Simulation summary

compound, symmetry, functional, result, experimental value
orthorhombic Pt4KP2, Cmmm, r2SCAN, enthalpy of formation -0.55 eV atom⁻¹, -
tetragonal CaCs2SiO4, I-4, r2SCAN, volume per atom 19.5 Å3/atom, -
trigonal BiLi3Se2Br2, P3m1, r²SCAN+D4, enthalpy of formation -1.27 eV atom⁻¹, -
monoclinic SnPbPd2Rb2, Pm, r2SCAN, "line resistivity at 8 nm linewidth and 300 K (square cross-section, r2SCAN) 68.0 uOhm cm", -
orthorhombic GaPdY, Pnma, PBE, volume per atom 19.9 Å3/atom, -
orthorhombic GaZnZr, Cmmm, r2SCAN, total magnetic moment per atom 0.00 Bohr magnetons per atom, -
tetragonal Au2K5AsO4, P-42m, HSE06, calculated band gap 1.33 eV, -
KCaI3, R-3, r²SCAN+rVV10, enthalpy of formation -1.76 eV atom⁻¹, -
LiNH2, P2/c, r²SCAN+rVV10, volume per atom 8.0 Å3/atom, LiNH2 (I-4): volume 8.13 Å³/atom (diffraction)
cubic PbNb6Sb, Pm-3, r2SCAN, volume per atom 18.8 Å3/atom, -
hexagonal osmium monoboride, -, r²SCAN+rVV10, calculated density 16.27 g/cm^3; energy relative to competing phases -34 meV/atom; cohesive energy of the solid 7.71 eV atom⁻¹; density of states at the Fermi level 0.24 per eV per atom, -
cubic ytterbium trialuminide, Pm-3m, r2SCAN, volume per atom 18.5 Å3/atom, -